First-principles data

compound; space group; case; functional; remark; result; expt.
SeTeZr; P1; -; HSE06+D3(BJ); doubtful; computed minimum vertical band gap 0.208 eV; -
InLaNi₄; Cmmm; -; PET-OMat-S (machine-learned potential); without LO-TO splitting; maximum zone-center phonon frequency (no LO-TO splitting) 273 cm⁻¹; -
Hf₄Mo₃; C2/m; -; PET-OMat-S (machine-learned potential); -; "isotropic shear modulus μ (Hill approximation) 47.70 GPa; Young's modulus (Voigt–Reuss–Hill average) 128.4 GPa; VRH Poisson's ratio 0.346; polycrystalline longitudinal sound velocity 4.023 km/s; aggregate shear-wave velocity V_S 1.952 km/s; Debye temperature from elastic constants 244.8 K"; -
Ag₂BaSe₂SiTe₂; Fmm2; +1% uniaxial strain along [001]; SOGGA; -; computed minimum vertical band gap 0.271 eV; -
FePdSb; P4/nmm; -; DFT-HSE06; -; "mean density of states in a window of roughly ±0.2 eV centred on E_F 0.390 states/eV per atom; degree of spin polarisation around E_F -26.52 %; maximum local spin moment 3.349 μB"; -
IrRh₇; Fm3̄m; -; PET-MAD-S 1.6 (machine-learned potential); -; incompressibility 252 GPa; -
FePd; Pm3̄m; -; EAM (force field); not the ground state; "isotropic shear modulus μ (Hill approximation) 42.67 GPa; Young's modulus (Voigt–Reuss–Hill average) 118.1 GPa; elastic stiffness constant C11 186.7 GPa; elastic stiffness constant C12 162.0 GPa; elastic stiffness constant C44 91.28 GPa; VRH Poisson's ratio 0.384"; -
Ca₂MoO₄; I4/mmm; on the lattice of Sr2MoO4; r2SCAN-L; -; mean density of states in a window of roughly ±0.2 eV centred on E_F 0.331 states/eV per atom; -
CSe₂; P4₂/mnm; at 0.5 GPa, started as P41212; DFT (LDA); -; ΔH relative to Cmce 29.66 meV per atom; -
Cu₂Nb; Fd3̄m; -; PET-OMat-S (machine-learned potential); -; incompressibility 158 GPa; -
Au₂In₃Zn; Pn3̄m; on the lattice of Au2Al3Zn; rSCAN; -; computed band gap 0.00 eV; -
B₃Cr₅; I4/mcm; -; DFT-r2SCAN; -; average volume per atom 9.0 Å³/atom; volume = 9.18 Å³/atom (diffraction)